DFT (r2SCAN) predicts that Ni2In3 (P-3m1) (ε_[0001] = +2.4%, uniaxial) has a V/N of 17.9 Å³ per atom. In experiments on unstrained Ni2In3 (P-3m1), the volume is 17.65 Å³/atom (diffraction). rev-vdW-DF2 gives Ga8Te3Se5 (P3m1) ((0001) plane strained biaxially by +3%) a V/N of 28.2 Å³ per atom. LAK predicts that TaNi6Cd (P4/mmm) has a V/N of 13.0 Å³ per atom. hybrid DFT (HSE06) gives Fe2Al (P-3m1) a V/N of 12.8 Å³ per atom. MS-B86bl predicts that Mn6FeAlO2 (Fm-3m) has a V/N of 12.2 Å³ per atom. MACE-MPA-0 (machine-learned potential) gives AgCuBi2O2Se2 (P-4m2) a V/N of 18.7 Å³ per atom. DFT-PBEsol predicts that Zr4GaB (P4/mcc) (pressure: 5 GPa) has a V/N of 17.2 Å³ per atom. DFT-PBEsol predicts that CoPt3GeSi3 (Pm) has a V/N of 14.3 Å³ per atom. DFT-PBEsol predicts that LiSr2AgO4 (P4/mmm) has a V/N of 13.6 Å³ per atom. hybrid DFT (HSE06) predicts that MnIrCoSn (F-43m) has a V/N of 15.1 Å³ per atom. DFT-PBEsol gives BaNi3 (R-3m) (-3% biaxial strain in the (0001) plane) a V/N of 17.8 Å³ per atom. DFT-PBEsol gives Ni3B2 (Immm) (-2% uniaxial strain along [001]) a V/N of 8.3 Å³ per atom. MACE-MPA-0 (machine-learned potential) gives PdS (P63/mmc) (-2% biaxial strain in the (0001) plane) a V/N of 16.5 Å³ per atom. Experiment gives unstrained PdS (P42/m) a volume of 17.07 Å³/atom (diffraction). rVV10 gives C14H8Fe2N6O4S4 (P-1) (pressure: 6 GPa) (remark: doubtful: the cell isn't fully relaxed) a V/N of 10.2 Å³ per atom. When C14H8Fe2N6O4S4 (P-1) at ambient pressure is measured, the volume is 12.81 Å³/atom (273 K, diffraction). rev-vdW-DF2 gives SnSTe (R-3m) a V/N of 26.7 Å³ per atom. rev-vdW-DF2 predicts that Cl (Fmmm) has a V/N of 28.3 Å³ per atom. When Cl (Cmce) is measured, the volume is 29.05 Å³/atom (diffraction). PET-OMat-S (machine-learned potential) gives Ta4AlGa (Cmmm) a V/N of 17.4 Å³ per atom. EAM (force field) predicts that MoCoNi2 (P4/mmm) has a V/N of 12.0 Å³ per atom. DFT-PBEsol predicts that Mg4SSe2Te (Aem2) has a V/N of 26.8 Å³ per atom. PBE0 predicts that Hf3ZrPd4Ge4 (Pm) ((001) plane strained biaxially by -0.5%) has a V/N of 16.7 Å³ per atom. DFT-PBEsol gives Co3AuNi4 (Cm) a V/N of 11.4 Å³ per atom. r2SCAN+D3(BJ) gives CsLaGe2O6 (P4/mmm) a V/N of 11.9 Å³ per atom. DFT (r2SCAN) gives MnNi5Cu6 (Immm) (pressure: 3 GPa) a V/N of 11.0 Å³ per atom. hybrid DFT (HSE06) predicts that In2LaPt (Cmcm) has a V/N of 23.7 Å³ per atom. PET-OMat-S (machine-learned potential) gives hexagonal β-CuCNS (ε_[1-100] = -1.6%, uniaxial) a V/N of 17.4 Å³ per atom. As measured, unstrained CuCNS (Pbca) has a volume of 16.53 Å³/atom (diffraction). DFT-PBEsol gives ZrWN2 (P-6) ((0001) plane strained biaxially by -2%) a V/N of 11.2 Å³ per atom. DFT (LDA) gives UGa3 (Pm-3m) a V/N of 18.0 Å³ per atom. In experiments on it, the volume is 19.16 Å³/atom (diffraction). DFT (LDA) predicts that WMoS4 (Amm2) has a V/N of 17.3 Å³ per atom. PET-MAD-S 1.6+D3(BJ) (machine-learned potential) gives C6H10Br2HgN2S4 (P-1) (pressure: 1.5 GPa) a V/N of 12.7 Å³ per atom. In the lab, C6H10Br2HgN2S4 (P-1) at ambient pressure shows a volume of 14.02 Å³/atom (293 K, diffraction). HSE06+D3 gives H3Se2 (P1) (remark: doubtful: two programs disagree under rev-vdW-DF2) a V/N of 19.1 Å³ per atom. DFT-PBEsol gives pseudobrookite-type Sc2TiO5 ((001) plane strained biaxially by +2.4%) a V/N of 12.8 Å³ per atom. DFT (r2SCAN) predicts that Ga4BAs2Sb3 (Imm2) has a V/N of 24.0 Å³ per atom.